First-principles data

Q: What does MACE-MPA-0 (machine-learned potential) give for TiWCo4 (F-43m)?
A: The longitudinal wave velocity of the polycrystalline aggregate is 5.466 km/s, the polycrystalline transverse sound velocity is 2.763 km/s and the ΘD (elastic) is 400.4 K.

Q: What does DFT (r2SCAN) give for ordered Hf0.5Zr0.5O2 (Pc) (under 4 GPa pressure)?
A: The electron effective mass m* is 1.40 m0.

Task: estimate the DFT (LDA) result for Ba2C (R-3m) (on the lattice of Ba2N).
Answer: average vF 1.751 10⁵ m/s

Q: What does PBEsol+D3 give for RbMg2AsSe (I-4m2) ((001) biaxial strain, ε = -0.5%) (remark: without LO-TO splitting)?
A: The ω_max(Γ) is 328 cm^-1.

Q: What does GFN1-xTB (tight binding) give for ordered W0.5Mo0.5SSe (P3m1)?
A: The volume is 18.3 Å^3/atom.

Q: What does DFT (PBEsol) give for gamma-Y2Si2O7 (P21/c) (-1.5% biaxial strain in the (001) plane)?
A: The distance from O to its farthest first-shell neighbor is 1.643 angstrom and the out-of-plane strain normal to (001) is 1.557 %.

Q: What does MS2 give for Hf4PtSi3 (Pm) (remark: doubtful: it includes the strain energy of another functional's geometry)?
A: The E_form is -0.78 eV/atom.

Q: What does DFT (PBEsol) give for fluorite CdF2 (Fm-3m)?
A: The ΔE relative to P6222 is -273.9 meV atom⁻¹.

Task: estimate the PET-OMat-S (machine-learned potential) result for ordered Na0.5Li0.5AuGe (Imm2) ((100) biaxial strain, ε = +2.4%).
Answer: strain energy 3.895 meV atom⁻¹ and mean in-plane stress (negative in compression) 1.098 GPa

Task: estimate the DFT (LDA) result for a 2D slab of GeSb2SeTe3 (remark: doubtful).
Answer: electron affinity χ 5.12 eV

Q: What does LDA (VWN) give for CoNi2Si6 (I4/mmm) (under 4.5 GPa pressure)?
A: The DOS within ~0.2 eV of EF is 0.143 states/eV per atom.

Q: What does SCAN give for In3PAs2 (I-4m2)?
A: The calculated band gap Eg is 0.00 eV.
Experiment gives In3PAs2 (alloy, F-43m) a band gap of 0.7 eV (0 K, transmission edge and photoluminescence).

Q: What does PBE0 give for rutile titania (P42/mnm)?
A: The calculated band gap Eg is 4.19 eV.
Measurements on TiO2 (P42/mnm) find a band gap of 3.05 eV (rutile, approximate).

Q: What does PBE+U give for LiMn3Ni2O8 (Imm2)?
A: The highest spin magnetic moment among all atomic sites is 4.430 μ_B.

Q: What does DFT (PBE) give for Ba2Hf2SiCl5 (Immm)?
A: The DOS within ~0.2 eV of EF is 0.267 states/eV per atom.

Q: What does SevenNet-l3i5 (machine-learned potential) give for ordered Sc0.5In0.5N (P4/mmm)?
A: The elastic stiffness c44 is 92.90 GPa.

Q: What does DFT (PBEsol) give for MnCoAsCl (P3m1) (at 4 GPa)?
A: The cell length a is 3.303 angstrom, the density is 6.622 g/cm³, the average distance from each atom to its closest neighbor is 2.361 angstrom and the average nearest-neighbor distance at the 6-coordinate Cl site is 2.511 angstrom.

Task: estimate the DFT (r2SCAN) result for a 2D slab of ordered Mg0.5Cd0.5Cl2.
Answer: electron affinity χ 3.26 eV

Task: estimate the HSEsol result for TaVSn2S6TeSe (P3m1) ((0001) biaxial strain, ε = +2.4%).
Answer: highest spin magnetic moment among all atomic sites 1.661 μ_B

Task: estimate the SevenNet-0 (machine-learned potential) result for barium antimonate (P-31m) ((0001) biaxial strain, ε = +0.8%).
Answer: strain energy 1.458 meV atom⁻¹ and mean in-plane stress (negative in compression) 1.775 GPa

Q: What does DFT (r2SCAN) give for WVC2 (Pmm2) ((100) biaxial strain, ε = -2.25%)?
A: The volume is 9.5 Å^3/atom.

Task: estimate the PET-MAD-S 1.6 (machine-learned potential) result for WMoP3Bi (Cm).
Answer: E_form -0.10 eV/atom

Q: What does DFT (PBEsol) give for hexagonal-diamond germanium (2H diamond input geometry)?
A: The ΔE relative to P63/mmc is 5.46 meV atom⁻¹, the Poisson's ratio νH in the Hill approximation is 0.218, the calculated Vickers hardness (empirical relation) is 6.968 GPa, the longitudinal wave velocity of the polycrystalline aggregate is 4.936 km/s, the polycrystalline transverse sound velocity is 2.964 km/s and the ΘD (elastic) is 343.4 K.
In the lab, Ge (Fd-3m) shows a Poisson's ratio of 0.207 (isotropic average of measured elastic constants), a microindentation hardness of 7.8 GPa, a longitudinal speed of sound of 5.41 km/s and a Debye temperature of 374 K. In the lab, Ge (cubic, Fd-3m) shows a transverse speed of sound of 3.207 km/s (0 K).

Q: What does PET-OMat-S (machine-learned potential) give for TiAgGe (I4/mmm)?
A: The VRH shear modulus G is 44.77 GPa, the E_Hill is 118.1 GPa, the elastic stiffness c11 is 155.3 GPa, the elastic stiffness c12 is 113.7 GPa, the elastic stiffness c13 is 68.34 GPa and the elastic stiffness c33 is 170.1 GPa.